AlCV$_{2}$ MAX phase [P6$_{3}$/mmc] by r²SCAN+rVV10 -> highest plasma frequency of any direction 4.78 eV, difference between the highest and the lowest plasma frequency 2.60 eV
AgCd2TaF6 [P-31m] by r²SCAN, from the optical spectrum -> plasma energy of the free electrons 4.83 eV
BaSnS2 [P21/c] by r²SCAN+rVV10 -> volume 29 Å³/atom; vs experiment: volume = 28.57 Å³/atom (diffraction)
monoclinic CaH$_{8}$Mg$_{3}$Ni$_{2}$ [C2/c] by HSE -> calculated least direct gap 2.08 eV
rhombohedral I$_{3}$Sb [R$\bar{3}$] by r²SCAN+rVV10 -> static permittivity 17; vs experiment: static permittivity = 9.1 (293 K, at 375 MHz)
trigonal O$_{3}$Rb$_{2}$Te [P$\bar{3}$] by HSE -> calculated band gap 4.8 eV
monoclinic Er$_{4}$HgPb$_{4}$Se$_{11}$ [C2/m] by r²SCAN -> energy of formation -1.4 eV/atom
rhombohedral Br$_{2}$InNa [R$\bar{3}$m] by DD-r²SCANH with spin-orbit coupling -> excess of the least direct gap over the band gap by DD-r2SCANH 0.51 eV
monoclinic Br$_{3}$F [Cm] by HSE -> calculated least direct gap 3.03 eV
CuSn3S8 [P-3m1] by GGA-PBEsol -> density 4.70 g/cm³, states at Fermi level 0.69 per eV per atom
monoclinic ordered BiIn$_{0.5}$Al$_{0.5}$Se$_{3}$ [Cm] by optB86b-vdW -> calculated band gap 0.9 eV
hexagonal BSe$_{3}$Zr$_{4}$ [P6$_{3}$/mmc] by r²SCAN -> energy of formation -1.4 eV/atom